First-principles data

orthorhombic MnPaSe3 (No. 63)
functional: DFT-r2SCAN
volume: 23.2 A^3/atom

triclinic C16H18ClNO (No. 2)
functional: r2SCAN+rVV10
volume: 8.9 A^3/atom

orthorhombic LuCu3Al2 (No. 65)
functional: DFT-r2SCAN
volume: 15.2 A^3/atom

monoclinic Ba5PdP (No. 11)
functional: r2SCAN+rVV10
volume: 47.1 A^3/atom

monoclinic K6Ti2O7 (No. 14)
functional: DFT-r2SCAN
volume: 19.1 A^3/atom
experimental value: volume = 19.16 Å³/atom (diffraction)

cubic NaLi3TiSe4 (No. 215)
functional: r2SCAN+rVV10
volume: 25.5 A^3/atom

tetragonal Os(NH3)4(NO)Cl3 (No. 107)
functional: r2SCAN+rVV10
volume: 10.2 A^3/atom
experimental value: volume = 10.47 Å³/atom (diffraction)

CuAg8 (C2/m)
functional: DFT-r2SCAN
volume: 16.7 A^3/atom

La2MgZrO6 (R-3)
functional: DFT-r2SCAN
volume: 13.2 A^3/atom

tetragonal ordered CoIn0.5Ga0.5 (No. 123)
functional: DFT-r2SCAN
volume: 13.5 A^3/atom

monoclinic Zn3InGa2 (No. 12)
functional: DFT-r2SCAN
volume: 18.2 A^3/atom

triclinic CH5SeSBr3 (No. 1)
functional: r2SCAN+rVV10
volume: 17.6 A^3/atom